Q: What does MACE-MPA-0 (machine-learned potential) give for W3NbTa2 (space group Cmmm) (remark: without LO-TO splitting)?
A: The highest-frequency Γ mode without LO–TO splitting is 204 cm⁻¹.

Q: What does DFT-r2SCAN give for YLaCN2O2 (space group P3m1)?
A: The V/N is 15 A^3/atom.

Task: estimate the DFT-HSE06 result for MnCaSrSeO6 (space group I-4) (remark: not the ground state; doubtful: the cell and its end members may not have kept one structure).
Answer: enthalpy of mixing ΔH_mix from the I4/m end members Sr2MnSeO6 and Ca2MnSeO6 7.737 meV per atom

Q: What does DFT-r2SCAN give for GeO2 (space group Pna21) (-1% uniaxial strain along [100])?
A: The E_strain is 0.199 meV per atom and the stress along the uniaxial loading direction (positive for tension) is -0.421 GPa.

Task: estimate the DFT-r2SCAN result for In3Co3Pd2 (space group P-62m).
Answer: ΔHf 0.0 eV per atom

Q: What does DFT-HSE06 give for ScYRb2Se4 (space group P2/m) (+2.4% uniaxial strain along [001])?
A: The theoretical Eg is 2.5 eV.

Q: What does DFT-HSE06 give for SnGePb4 (space group P3m1)?
A: The V/N is 37 A^3/atom.

Task: estimate the PET-MAD-S 1.6 (machine-learned potential) result for WVTi2N2 (space group P4mm).
Answer: V/N 12 A^3/atom

Q: What does DFT-HSE06 give for CdSrO2 (space group P4/mmm)?
A: The theoretical Eg is 1.3 eV.

Task: estimate the DFT-r2SCAN result for La2Ru2GeSi (space group P4mm).
Answer: ab-plane electron-phonon resistivity at room temperature 74.50 μΩ cm, ρc (phonon-limited, 300 K) 52.82 μΩ cm, electron-phonon mass enhancement parameter λ 0.605 and mean free path le of conduction electrons at room temperature 2.517 nm

Task: estimate the DFT-r2SCAN result for Ga4In2As3Sb3 (space group P3m1).
Answer: a-axis lattice constant 4.281 angstrom, lattice constant c 20.96 angstrom, theoretical density 5.483 g/cm3 and mean distance to the closest neighbouring atom 2.545 angstrom

Q: What does PET-OMAD-S (machine-learned potential) give for Au2Cd (space group Immm) (remark: without LO-TO splitting)?
A: The highest-frequency Γ mode without LO–TO splitting is 132 cm⁻¹.

Experimentally, RbInMo2O8 (P-3m1) has a volume of 18.62 Å³/atom (diffraction).
Q: What does SevenNet-0 (machine-learned potential) give for rubidium indium molybdate (space group P-3m1)?
A: The V/N is 20 A^3/atom.

Task: estimate the HISS+SOC result for tetradymite-type Hf2PTe2 (space group R-3m).
Answer: theoretical Eg 0.0 eV

Task: estimate the DFT (LDA) result for Sr2PtZn (space group Amm2).
Answer: ΔHf -0.6 eV per atom

Task: estimate the DFT-PBEsol result for AlGaAsSb (space group Pmc21) (remark: without LO-TO splitting).
Answer: highest-frequency Γ mode without LO–TO splitting 347 cm⁻¹

Q: What does WC give for SrO (space group P63/mmc) (started as P63/mmc)?
A: The E − E_rocksalt is 91.33 meV per atom.

Task: estimate the DFT-r2SCAN result for CsRb2CeCl6 (space group R3).
Answer: Voigt–Reuss–Hill shear modulus 4.06 GPa, Hill-averaged Young's modulus 11.07 GPa, second-order elastic constant C11 22.46 GPa, second-order elastic constant C12 15.11 GPa, second-order elastic constant C13 10.57 GPa and second-order elastic constant C33 13.25 GPa

Task: estimate the r2SCANh result for AlIn2ScN4 (space group Amm2) (at 10 GPa).
Answer: theoretical minimum direct band gap 2.581 eV

Q: What does DFT-r2SCAN give for Ta3Te (space group Pm-3n)?
A: The V/N is 18 A^3/atom.

Task: estimate the PET-OMat-S (machine-learned potential) result for Zn4Be4S7Se (space group P3m1).
Answer: bulk modulus B0 75 GPa

Q: What does GW (G0W0 from r2SCAN) give for Cd2Cs2SSe2 (space group C2/m) (-2% biaxial strain in the (100) plane)?
A: The theoretical Eg is 2.7 eV.

Task: estimate the DFT-PBEsol result for Mg2PN3 (space group Cmc21) (+2% biaxial strain in the (100) plane).
Answer: E_strain 7.535 meV per atom and average in-plane stress (tensile positive) 5.531 GPa

Q: What does DFT-HSE06 give for MoTlOCl4 (space group C2) (-0.75% biaxial strain in the (100) plane)?
A: The magnetization M is 0.1 μ_B/atom.

Task: estimate the DFT (LDA) result for Ni3RuLu2 (space group R-3m).
Answer: electronic density of states near the Fermi level (within about 0.2 eV) 0.955 states/eV per atom

Experimentally, unstrained PtGe2 (Pnnm) has a band gap of 0 eV (metallic, no gap).
Q: What does HSE12s+SOC give for PtGe2 (space group Fm-3m) (on the lattice of PtSn2)?
A: The theoretical Eg is 0.0 eV.

Q: What does HISS give for Ag3CuIn2 (space group Pm) (+1.5% shear strain between [001] and [010])?
A: The theoretical Eg is 0.0 eV.

Task: estimate the SCAN+rVV10 result for Al2SeSBr2 (space group P-1).
Answer: ΔHf -1.3 eV per atom

As measured, unstrained Ga2Pt (Fm-3m) has a volume of 17.21 Å³/atom (diffraction).
Task: estimate the rVV10 result for CaF2-type Ga2Pt (+1% uniaxial strain along [001]).
Answer: V/N 19 A^3/atom

Task: estimate the DFT-r2SCAN result for NbYN2 (space group P63/mmc).
Answer: V/N 12 A^3/atom

Q: What does DFT-r2SCAN give for Cu3BaO4 (space group Cmmm) (+1% biaxial strain in the (010) plane) (remark: without LO-TO splitting)?
A: The highest-frequency Γ mode without LO–TO splitting is 585 cm⁻¹.

Task: estimate the DFT-PBEsol result for Ni4W (space group I4/m).
Answer: theoretical Eg 0.0 eV